First-principles data

Formula  Space group  Case  Functional  Remark  Maximum zone-center phonon frequency (no LO-TO splitting) [cm⁻¹]  expt.
Ba2Cu2STeSe  Cm, monoclinic  +2% biaxial strain in the (001) plane  hybrid DFT (HSE06)  without LO-TO splitting  247  -
ZnLaSn  I4/mmm, tetragonal  -  SevenNet-0 (machine-learned potential)  without LO-TO splitting  127  -
infinite-layer SrCuO$_2$  -  -  PET-OMAD-S (machine-learned potential)  without LO-TO splitting  506  SrCuO2 (Cmcm): highest zone-centre phonon = 580 cm⁻¹ (single crystal, polarized far-infrared reflectivity fit)
COTe  R3m  -  PET-OMat-S+D3(BJ) (machine-learned potential)  without LO-TO splitting  1952  -
RbLiCdO$_2$  C2/m, monoclinic  -  DFT (r2SCAN)  without LO-TO splitting  510  -
MgSc$_2$SnO$_6$  R3, rhombohedral  P = 8 GPa  DFT (r2SCAN)  without LO-TO splitting  685  -
NaCdP  P6$_3$/mmc, hexagonal  -  PBEsol+D3(BJ)  doubtful: it relaxed to a cell whose proportions differ from the given one's by over 8%; without LO-TO splitting  300  -
Pt$_2$Au$_3$  R$\bar{3}$m, rhombohedral  (0001)-plane biaxial strain: +1%  EAM (force field)  without LO-TO splitting  156  -
KLaO$_2$  P6$_3$/mmc, hexagonal  -  SevenNet-0 (machine-learned potential)  without LO-TO splitting  394  -
Zr$_3$PtSe$_8$  P$\bar{3}$m1, trigonal  -  HSE06+D3(BJ)  without LO-TO splitting  285  -
Mo2TiC3  I4/mmm  -  PET-OMAD-S (machine-learned potential)  without LO-TO splitting  669  -
BaTiO$_3$  R$\bar{3}$, rhombohedral  -  DFT (PBEsol)  without LO-TO splitting  680  BaTiO3 (P4mm): highest zone-centre phonon = 519 cm⁻¹ (polycrystal, Raman)
L1₂-ordered Pt$_3$Ag  -  -1% [110] uniaxial strain  EAM (force field)  without LO-TO splitting  192  -
LuCo$_2$Ge$_2$  I4/mmm, tetragonal  +3% [001] uniaxial strain  MACE-MPA-0 (machine-learned potential)  without LO-TO splitting  258  -
In$_7$Sb$_2$  P$\bar{3}$1m, trigonal  -  HSE12s  without LO-TO splitting  98  -
half-Heusler ZrPdSn  -  (111)-plane biaxial strain: +1%  DFT (r2SCAN)  without LO-TO splitting  195  -